First-principles data

crystal; space group; system; method; result; measured
Sr2FeO3F; P4/nmm; +0.5% biaxial strain in the (001) plane; HSE06 hybrid DFT; largest local magnetic moment (spin contribution) 4.172 Bohr magnetons; -
potassium tetrafluorocuprate(II) (K2CuF4); P2_1/c; -; r2SCAN meta-GGA; largest local magnetic moment (spin contribution) 0.744 Bohr magnetons; -
Cd1 Cl4 Ni1; C2/m; +1.2% axial strain in the [010] direction; PBE0; largest local magnetic moment (spin contribution) 1.706 Bohr magnetons; -
Mn1 O3 Rb1 Sr1; Cmce; -; r2SCAN meta-GGA; largest local magnetic moment (spin contribution) 3.630 Bohr magnetons; -
Co1 F6 Fe1 K1; P321; -; r2SCAN meta-GGA; largest local magnetic moment (spin contribution) 4.260 Bohr magnetons; -
F2 Ge1 O4 V2; Pnma; -; HSEsol; largest local magnetic moment (spin contribution) 1.524 Bohr magnetons; -
Co1 Na1 O4 Pb1; Cmcm; -; r2SCAN meta-GGA; largest local magnetic moment (spin contribution) 2.900 Bohr magnetons; -
chromium(II,III) fluoride (Cr2F5); C2/c; -1.5% axial strain in the [010] direction; revPBE; "largest local magnetic moment (spin contribution) 3.721 Bohr magnetons; strain energy 1.449 meV/atom; uniaxial stress σ (positive in tension) -2.163 GPa"; Cr2F5 (C2/c): ordered moment 3.59 μB (for Cr, the larger of two sites', assigned to Cr²⁺, at 2 K, by neutron diffraction, on a powder)